First-principles data

PET-OMat-S (machine-learned potential) gives CoIrGe2Si2 (space group #166) a lowest Γ-point phonon frequency excluding acoustic modes (imaginary reported as negative) of 87.81 cm^-1.
DFT-PBEsol predicts that Ge3SnTe4 (space group #121) has a density ρ of 6.090 g/cc, an average nearest-neighbor distance ⟨d_NN⟩ of 2.845 Å, a lattice parameter a of 7.628 Å, a lattice parameter c of 7.939 Å and a mean distance d_avg of the 4 nearest atoms from the Ge site of 2.811 Å.
M06 predicts that NaHf2N3 (space group #164) (+1% biaxial strain in the (0001) plane, other dimensions held) has a calculated lowest direct band-gap energy E_dir of 4.478 eV.
r²SCAN+D3(BJ) predicts that AsOF (space group P-1) has a density ρ of 3.935 g/cc, an average nearest-neighbor distance ⟨d_NN⟩ of 1.783 Å, a minimum distance from F to its nearest neighbors of 1.775 Å and a maximum first-shell bond length around fluorine of 1.775 Å.
LAK predicts that AgSc2In (space group P4/mmm) (remark: doubtful) has an average v_F of 3.225 10⁵ m/s.
DFT-PBEsol predicts that Al4N2PAs (space group #156) has an average DOS within approximately ±0.2 eV of the Fermi level of 0.083 states/eV per atom.
DFT (LDA) gives LaYAl2 (space group #38) (on the lattice of LaYGa2) an average DOS within approximately ±0.2 eV of the Fermi level of 0.939 states/eV per atom and an average v_F of 2.412 10⁵ m/s.
DFT-HSE06 gives La3Al2 (space group #71) a bulk modulus of 46 GPa.
optB88-vdW predicts that LaAu5 (space group #123) has a heat of formation of -0.4 eV/atom.
DFT-PBEsol predicts that monoclinic Y2O3 (space group #12) (+1.12% shear strain between [100] and [010]) has a static dielectric constant ε_0 of 22. When unstrained Y2O3 (cubic, Ia-3) is measured, the static permittivity is 15.
EAM (force field) gives CoNi8 (space group #139) a lowest Γ-point phonon frequency excluding acoustic modes (imaginary reported as negative) of 176.0 cm^-1.
r²SCAN+D3(BJ) gives Bi6S2Se2Te5 (space group #12) an average first-shell bond length around the Bi site of 3.017 Å.
DFT-r2SCAN predicts that δ-AuSn has an average volume per atom of 23 Å3/atom. In experiments on it, the volume is 22.35 Å³/atom (diffraction).
PBEsol+D3(BJ) predicts that AgIn2PS2 (space group I-4m2) has a calculated lowest direct band-gap energy E_dir of 0.147 eV.
optPBE-vdW predicts that Ga3AlAs2Sb2 (space group #156) has a heat of formation of -0.3 eV/atom.
DFT-r2SCAN gives Sn3Si6C (space group #8) a density ρ of 4.074 g/cc, an average nearest-neighbor distance ⟨d_NN⟩ of 2.303 Å, a lattice parameter a of 13.16 Å, a unit-cell parameter b of 3.938 Å, a lattice parameter c of 9.698 Å and an interaxial angle β in the conventional cell of 119.5 deg.
BEEF-vdW predicts that AsF3 (space group #40) has an average volume per atom of 19 Å3/atom.
M06-SX gives GeSi3 (space group R3m) a calculated band gap E_g of 0.9 eV.
DFT-r2SCAN predicts that Mg3SnSe4 (space group #65) has a G_H of 37.04 GPa, a Young's modulus (Voigt–Reuss–Hill average) of 92.80 GPa, a Poisson's ratio (Voigt–Reuss–Hill average) of 0.253, a longitudinal acoustic velocity (polycrystalline average) of 4.879 km s⁻¹ and a S-wave velocity of the polycrystalline material of 2.806 km s⁻¹.
DFT-r2SCAN gives KCdP (space group #194) an effective mass of electrons of 0.08 m_e.
B3PW91 gives β-HfMo2O8 (space group C2/c) (+2% biaxial strain in the (001) plane) a calculated band gap E_g of 4.6 eV.
PET-MAD-S 1.6 (machine-learned potential) gives In2GaPAs2 (space group #119) a heat of formation of -0.4 eV/atom.
r²SCAN+rVV10 predicts that Sc2Ni2Ge (space group #71) (+3% biaxial strain in the (010) plane, other dimensions held) has a calculated band gap E_g of 0.0 eV.
MACE-MPA-0 (machine-learned potential) gives CuAl2SeTe3 (space group #1) a lowest Γ-point phonon frequency excluding acoustic modes (imaginary reported as negative) of 54.64 cm^-1.